First-principles data

SnSiGe2 (#160); RPBE+SOC; calculated electronic band gap: 0.00 eV
Zr3Si5C8 (#156); RPBE; electron effective mass m*: 0.88 mₑ
W2N (ditungsten nitride) (#162), (0001) biaxial strain, ε = -1%; PBEsol (remark: doubtful); DOS within ~0.2 eV of E_F: 0.584 states/eV per atom
Ag (silver); PET-OMat-S (machine-learned potential); shear modulus (VRH average): 21.85 GPa; isotropic Young's modulus in the Voigt–Reuss–Hill (VRH) scheme: 60.52 GPa; elastic constant C11: 102.4 GPa; elastic constant C12: 79.88 GPa; elastic constant C44: 33.95 GPa; polycrystalline Poisson's ratio ν (Hill average): 0.385 [observed: shear modulus 28.6 GPa, Young's modulus 76 GPa (fcc, annealed), C11 124 GPa (A1, single crystal, 298 K, adiabatic), C12 93.7 GPa (single crystal, 298 K), C44 46.1 GPa (fcc, 298 K), Poisson's ratio 0.37 (fcc)]
HfZrTi2S8 (P2/m), on the lattice of HfZrTi2Se8; HSEsol; calculated direct band gap: 1.398 eV
AgAsO2 (#5), under uniaxial strain of +1% in the [001] direction; PBEsol; longest Ag–neighbour distance in the first coordination sphere: 2.607 Å; average lateral strain: -0.279 %
TiSiO4 (titanium orthosilicate) (#3), under uniaxial strain of +1.5% in the [001] direction; PBE; calculated electronic band gap: 4.02 eV
ZrCaO2S (#123); PBEsol; electron effective mass m*: 0.42 mₑ
ZrSiO4 (zirconium silicate) (#65); WC (remark: doubtful: it includes the strain energy of another functional's geometry); formation energy per atom: -2.93 eV per atom [observed: ZrSiO4 (zircon, I41/amd): formation enthalpy -2033.4 kJ/mol (298 K)]
HgNI (#14), at 4 GPa; r²SCAN; calculated direct band gap: 0.964 eV
Zn2Be2STe3 (#8); PBEsol+U; calculated direct band gap: 1.443 eV
cubic double perovskite WCrSr2O6; PBEsol; DOS within ~0.2 eV of E_F: 0.146 states/eV per atom; degree of spin polarisation around E_F: -100 %
Pd4TiCaP4 (#12); PBEsol; DOS within ~0.2 eV of E_F: 0.467 states/eV per atom
InGaZnO4 (IGZO) (#160), (0001) biaxial strain, ε = +1.5%; PET-OMAD-S+D3(BJ) (machine-learned potential); total energy per atom referenced to zero strain: 4.259 meV atom⁻¹; ⟨σ_∥⟩ (tension positive): 3.829 GPa
SnCu2Ag (#216); LDA (VWN); DOS within ~0.2 eV of E_F: 0.230 states/eV per atom; mean carrier speed at the Fermi energy: 11.33 10⁵ m/s
CrZr2Si6 (#21), (100) biaxial strain, ε = -1.2%; MACE-MPA-0 (machine-learned potential); total energy per atom referenced to zero strain: 4.550 meV atom⁻¹; ⟨σ_∥⟩ (tension positive): -4.206 GPa
smithsonite (zinc carbonate), (0001) biaxial strain, ε = +1.5%; PBEsol; hole conductivity effective mass (directional harmonic mean): 1.665 mₑ; total energy per atom referenced to zero strain: 3.453 meV atom⁻¹; ⟨σ_∥⟩ (tension positive): 4.183 GPa
wurtzite beryllium telluride; r²SCAN; bulk modulus K: 60 GPa [observed: BeTe (zinc blende (B3), F-43m): bulk modulus 66.8 GPa (powder, 300 K)]
SnCe3 (#221), in the unit cell of La3Sn; r²SCAN; DOS within ~0.2 eV of E_F: 1.782 states/eV per atom; mean carrier speed at the Fermi energy: 1.344 10⁵ m/s; degree of spin polarisation around E_F: 63.94 %; maximum local spin moment: 1.378 Bohr magnetons
AgInO (#123); SevenNet-0 (machine-learned potential) (remark: doubtful: it relaxed to a cell whose proportions differ from the given one's by over 8%); softest optical mode frequency at q = 0 (negative if unstable): -44.85 1/cm
BiInLi2 (#225), at 2 GPa; PET-OMat-S (machine-learned potential); bulk modulus K: 43 GPa
Pt3Ni5Ge3Si5 (Pm), +1.5% biaxial strain in the (001) plane, other dimensions held; BLYP; DOS within ~0.4 eV of E_F: 0.307 states/eV per atom
rock-salt CaO (Fm-3m); GW (G₀W₀@PBE); calculated direct band gap: 6.212 eV [observed: smallest direct gap 6.88 eV (NaCl type, single crystal, 2 K, direct gap at X point)]
PdZnAl6 (Pmmm); PET-MAD-S 1.6 (machine-learned potential); volume per atom: 15.2 A^3/atom